* chalcopyrite CuBS2: DFT (r2SCAN) calculated widest gap near the Fermi level 1.961 eV, calculated gap between filled and empty levels 1.961 eV; vs experiment: band gap 3.61 eV (powder, UV-Vis diffuse reflectance)
* Ba4O3 (P-43m): HISS calculated widest gap near the Fermi level 2.288 eV, calculated gap between filled and empty levels 0.470 eV
* ordered HgSe0.5Te0.5 (P3m1, #156), substitutional Br on the Te site (site 1 of 3), 1 out of 9: PET-OMAD-S+D3(BJ) (machine-learned potential) substitution energy -0.77 eV
* Cr1 Pt6 Y1 (P4/mmm, #123), substitutional Au on the Pt site (next to 8 Pt and 4 Y), 1 out of 24: DFT (r2SCAN) substitution energy 0.37 eV